First-principles data

formula  space group  case  theory  remark  result  experiment
Rb3O4F  I4/mmm  -  HSE06  -  density of states within about 0.2 eV of the Fermi energy 1.110 states/eV per atom  -
(110)-oriented pyrite-type RuS2 surface  -  5.9 Å slab  PBEsol  -  work function φ 4.83 eV  -
HfAu5Zn4  P4/mmm  gallium at the zinc position (Ga_{Zn}) (site 1 of 2), site fraction 1/16  MACE-MPA-0 (machine-learned potential)  -  energy of substitution 0.20 eV  -
CaCdI4  C2/m  free-standing 2D crystal, 1 monolayer  r²SCAN+D3(BJ)  -  ionization potential 6.89 eV  -
rock salt SrS  -  -  PBEsol+D3(BJ)  -  atomic volume 25.7 A^3/atom  volume = 27.27 Å³/atom (diffraction)
Ti2Cr2C3  C2/m  (001) surface, 9.6 Å film  PBEsol  doubtful  largest atomic spin magnetic moment 1.028 μB  -
Ca2RhPt3Sn4  P-4m2  neutral rhodium antisite on the platinum site (Rh_{Pt}) (4-fold site), 30-atom host supercell, chemical potentials taken from the elemental phases  r²SCAN+SOC  doubtful: it includes the strain energy of another functional's geometry  E_form 0.02 eV  -
Au8Ag2InGa  C2/m  -  LDA  -  density of states within about 0.4 eV of the Fermi energy 0.293 states/eV per atom  -